Calculated properties

| Compound | Symmetry | System | Functional | Result | expt. |
|---|---|---|---|---|---|
| AlRh2Mg | P4/mmm | - | DFT (PBEsol) | intrinsic resistivity at 300 K 3.1 uOhm cm | - |
| TcYGeSi | Cmcm | - | r2SCAN meta-GGA | enthalpy of formation -0.66 eV per atom | - |
| Cs2SiAsP | C2/m | - | r2SCAN meta-GGA | high-frequency dielectric constant ε∞ (r2SCAN) 5.44 | - |
| ordered Mg0.5Zn0.5O | Pmc2_1 | temperature: 300, bands: hse06, carriers: holes, doping: 19 | derived from HSE06 and from r2SCAN's bands fitted to HSE06's (with spin-orbit coupling) | calculated E_gap with SO coupling 3.84 eV | Mg0.5Zn0.5O (alloy, P63mc): band gap 4.5 eV (film) |